We ran r2SCAN+rVV10 on monoclinic KSn(C<sub>2</sub>O<sub>4</sub>)F in P2<sub>1</sub>/c, No. 14 and found that its electrons per atom (filled shells, C 2p) is 1.9, its band centre from the valence band top (filled shells, C 2p) is -7.13 eV, its electrons per atom (filled shells, O 2p) is 4.7, its band centre from the valence band top (filled shells, O 2p) is -4.10 eV, its electrons per atom (filled shells, F 2p) is 5.7 and its band centre from the valence band top (filled shells, F 2p) is -3.74 eV.
When HfTiMnRh in P4mm is calculated with r²SCAN, the shear modulus is 89.4 GPa, the Young's modulus is 232 GPa, the Poisson ratio is 0.30, the density is 10.6 g/cm³, the hydrostatic bulk modulus is 194 GPa and the universal anisotropy index is 0.36.
We ran r²SCAN on monoclinic Ni<sub>2</sub>InGe in P2<sub>1</sub>/m, No. 11 and found that its wavelength (dip in reflectance) is 390 nm and its reflectance (dip in reflectance) is 48 %.
When orthorhombic Y<sub>4</sub>C<sub>2</sub>O in Imma, No. 74 is calculated with r²SCAN, the elastic constant (C44) is 88.2 GPa, the elastic constant (C55) is 78.6 GPa and the elastic constant (C66) is 49.9 GPa.
When CaMg2Cu in P4/nmm is calculated with r²SCAN, the mean Bader basin volume (Ca) is 15.9 Å³, the mean Bader basin volume (Mg) is 18.3 Å³ and the mean Bader basin volume (Cu) is 40.7 Å³.
When C12H13N3S in P-1 is calculated with r2SCAN+rVV10, the mean Bader charge (C) is 0.06 e, the mean Bader charge (H) is 0.07 e, the mean Bader charge (N) is -0.55 e and the mean Bader charge (S) is 0.08 e.
We ran r2SCAN+rVV10 on tetragonal SrVP in P4/nmm, No. 129 and found that its unscreened plasma energy of free electrons is 1.59 eV, its least unscreened plasma energy over polarisations is 0.85 eV, its lowest plasmon is 14.65 eV, its sunlight absorbed by an opaque piece is 57 %, its daylight through a 10 nm film is 40 % and its width of hyperbolic range is 0.00 eV.
Experiment gives C7H6CoN4 (C2/c) a volume of 12.00 Å³/atom (298 K, diffraction). We ran r2SCAN+rVV10 on monoclinic C<sub>7</sub>H<sub>6</sub>CoN<sub>4</sub> in C2/c, No. 15 and found that its volume is 11.5 Å³ per atom.